Calculated properties

* L12 scandium trialuminide (Pm-3m): TPSS (remark: doubtful: it includes the strain energy of another functional's geometry) formation energy -0.46 eV/atom [experiment: formation enthalpy -174 kJ/mol (L12 ordered cubic, 300 K)]
* ZrVC2 (P4/mmm): PET-OMAD-S (machine-learned potential) formation energy -0.55 eV/atom